Calculated properties

GGA-PBE gives ordered SrZr$_{0.5}$Ti$_{0.5}$O$_{3}$ in #38 a volume of 14 Å³ per atom.
GGA-PBEsol predicts that Cr$_{2}$N$_{4}$TaTi in #10 (under 2.5 GPa) has a volume of 9 Å³ per atom.
PBE+U predicts that NaNbNiO$_{4}$ in #95 has a volume of 13 Å³ per atom.
PET-OMAD-S (machine-learned potential) predicts that L10 NiZn in #123 (-2.4% equibiaxial strain in (001)) has a volume of 11 Å³ per atom. As measured, unstrained NiZn (P4/mmm) has a volume of 12.19 Å³/atom (diffraction).
GGA-PBEsol gives CuHg$_{2}$P in #63 a volume of 19 Å³ per atom.
WC predicts that AgBaBi in #194 has a volume of 32 Å³ per atom. Experimentally, it has a volume of 32.17 Å³/atom (293 K, diffraction).
GGA-PBEsol predicts that Fe2PI in R-3m has a volume of 15 Å³ per atom.
r²SCAN predicts that Hf$_{3}$O$_{9}$Pb$_{2}$Sn in #164 has a volume of 14 Å³ per atom.
GGA-PBE predicts that As$_{2}$GaIn$_{2}$Sb in #44 has a volume of 30 Å³ per atom.
GGA-PBE gives indium tantalate in #65 a volume of 13 Å³ per atom. Experiment gives InTaO4 (P2/c) a volume of 11.98 Å³/atom (diffraction).
GGA-PBEsol gives Hf$_{3}$O$_{8}$Sn in #42 a volume of 11 Å³ per atom.
LDA predicts that zirconium silicon telluride in #129 has a volume of 21 Å³ per atom. Experiment gives ZrSiTe (P4/nmm) a volume of 21.58 Å³/atom (diffraction).